* Ti3HfN4 (P63/mmc): r²SCAN average volume per atom 10.0 Å3/atom
* BiZr2N (P63/mmc): r²SCAN average volume per atom 18.2 Å3/atom
* Ac2C2N (C2/m): r²SCAN average volume per atom 19.9 Å3/atom
* Sr2ZnHfO5 (Ima2): r²SCAN average volume per atom 14.5 Å3/atom
* Ag (Cm): r2SCAN+rVV10 average volume per atom 17.6 Å3/atom [experimental value: Ag (Fm-3m): volume = 16.87 Å³/atom (diffraction)]
* BiS (P-3m1): r2SCAN+rVV10 average volume per atom 27.6 Å3/atom
* Ba2Sr3V3O13 (P63/m): r2SCAN+U average volume per atom 16.4 Å3/atom
* BaLaThSc2SiSbS (P4/nmm): r²SCAN average volume per atom 28.1 Å3/atom
* W4SbN71 (P1): HSE06+D3 average volume per atom 15.7 Å3/atom
* V2W3O14 (R-3m): r2SCAN+D4 average volume per atom 13.9 Å3/atom
* TaPt2 (Cmcm): r²SCAN average volume per atom 15.8 Å3/atom [experimental value: volume = 15.90 Å³/atom (diffraction)]
* Al3YO6 (C2/c): r²SCAN average volume per atom 10.7 Å3/atom
* AgMg2InO4 (P-3m1): r²SCAN average volume per atom 13.2 Å3/atom
* TcTi7O16 (P21/m): r²SCAN average volume per atom 11.5 Å3/atom
* SnS (P21/c), no spin: r2SCAN+rVV10 average volume per atom 24.8 Å3/atom [experimental value: SnS (Pnma): volume = 24.19 Å³/atom (diffraction)]
* Ba4Hf3Nb4O15 (P4/mmm): r²SCAN average volume per atom 14.0 Å3/atom
* ilmenite-type TiZnO3 (R-3): r2SCAN+U average volume per atom 10.3 Å3/atom
* HfZrI8 (P-1): r²SCAN average volume per atom 43.9 Å3/atom
* LiTlO (Pnma): r²SCAN average volume per atom 16.8 Å3/atom
* Nb4O5N3 (Pmm2): r²SCAN average volume per atom 13.0 Å3/atom
* Sr8Bi2Te5 (I4/mmm): r2SCAN+rVV10 average volume per atom 40.6 Å3/atom
* Os4Ta3Li (R-3m): r²SCAN average volume per atom 15.3 Å3/atom
* SmNi4In (F-43m): r²SCAN average volume per atom 14.5 Å3/atom
* Ca2LaMg2Si2O12As (I41/acd): r²SCAN average volume per atom 11.7 Å3/atom